Calculated properties

hexagonal Co5Pd2SiGe3 (space group P-6m2), at 6 gigapascals
functional: DFT (r2SCAN)
density of states within about 0.4 eV of the Fermi level: 0.505 states/eV per atom
spin polarisation near the Fermi level: -33.12 %
largest spin moment on one atom: 1.744 μB

rhombohedral BiRuO3 (space group R3c)
functional: PW91
density of states within about 0.2 eV of the Fermi level: 0.690 states/eV per atom

hexagonal BiNbTe4 (space group P-6m2)
functional: PET-OMAD-S (machine-learned potential)
remark: doubtful: it includes the strain energy of another functional's geometry
formation energy: -0.17 eV/atom

Ga2H3P3O9 (space group P63/m)
functional: r²SCAN0
calculated smallest direct gap: 8.374 eV

cubic TiNbI6 (space group Fm-3m), at 1 gigapascals
functional: DFT (PBEsol)
density of states within about 0.2 eV of the Fermi level: 0.854 states/eV per atom
spin polarisation near the Fermi level: -3.00 %
largest spin moment on one atom: 0.654 μB

orthorhombic MnFe2Ni3 (space group Pmma), uniaxial [001] strain of +1.5%, laterally clamped
functional: PET-OMat-S (machine-learned potential)
energy relative to the unstrained cell: 1.722 meV/atom
uniaxial stress, positive in tension: 3.203 GPa

tetragonal TiZnGa2 (space group P4/mmm), +1% uniaxial strain parallel to [001]
functional: PET-OMat-S (machine-learned potential)
volume: 15.5 Å³/atom

NbW3O8 (space group Cm)
functional: DFT (PBEsol)
mean distance from the W site to its first shell of neighbours: 2.014 Å

trigonal Hg2ZnSTe2 (space group P3m1)
functional: DFT (PBE)
shear modulus (Hill average): 7.35 GPa
Young's modulus (Hill average): 20.74 GPa
elastic constant C11: 45.98 GPa
elastic constant C12: 37.84 GPa
elastic constant C13: 27.66 GPa
elastic constant C33: 76.35 GPa

In2GaAlS6 (space group P-6m2), at 0.5 GPa
functional: LAK
remark: doubtful
hole mass (harmonic mean over directions): 1.141 m_e

monoclinic In3Ga2AlN6 (space group Cm)
functional: MACE-MPA-0 (machine-learned potential)
volume: 13.6 Å³/atom

Li2HfWO6 (space group R3)
functional: PBEsol0
calculated smallest direct gap: 5.084 eV

Ni2Ge (space group Pnma), -2.25% biaxial strain in the (001) plane, other dimensions held
functional: DFT (LDA)
density of states within about 0.4 eV of the Fermi level: 0.471 states/eV per atom

trigonal WNbSe4 (space group P-3m1)
functional: PBE+D3(BJ)
formation energy: -0.69 eV/atom

hexagonal NaBr (space group P63/mmc), starting from the wurtzite structure
functional: DFT (PBE)
formation energy: -1.63 eV/atom
lab value: NaBr (cubic, Fm-3m): formation enthalpy = -1.87 eV/atom (298 K)

Ruddlesden-Popper Sr2MnO4
functional: DFT (PBEsol)
volume: 12.5 Å³/atom
lab value: volume = 12.80 Å³/atom (diffraction)

monoclinic HfNbV2O8 (space group C2/m), (110)-layered antiferromagnetic order
functional: MS2
remark: doubtful: it includes the strain energy of another functional's geometry
energy relative to the ferromagnetic start: 76.03 meV per V atom

orthorhombic WPtO4 (space group Cmmm)
functional: WC
calculated band gap: 0.00 eV

cubic PtAg3 (space group Pm-3m), +0.75% isotropic strain within the (001) plane
functional: DFT (PBEsol)
volume: 16.2 Å³/atom

ZrTaWSi6 (space group P2)
functional: DFT (r2SCAN)
density of states within about 0.2 eV of the Fermi level: 0.287 states/eV per atom

rhombohedral MgCoTi2O6 (space group R3)
functional: DFT (PBE)
remark: doubtful
formation energy: -2.54 eV/atom

C40 CrSi2, (0001) biaxial strain, ε∥ = -2.25%, ε⊥ = 0
functional: DFT (r2SCAN)
lowest optical phonon at the zone centre (negative if imaginary): 216.0 cm⁻¹

orthorhombic Ga2AlAsSb2 (space group Imm2), [001]–[100] shear strain: +1.5%
functional: DFT (PBE)
remark: doubtful: the gap is so narrow that the bands may be crossed or inverted
calculated smallest direct gap: 0.045 eV

half-Heusler TiNiSi, +0.8% uniaxial strain parallel to [111]
functional: DFT (PBE)
lowest optical phonon at the zone centre (negative if imaginary): 287.9 cm⁻¹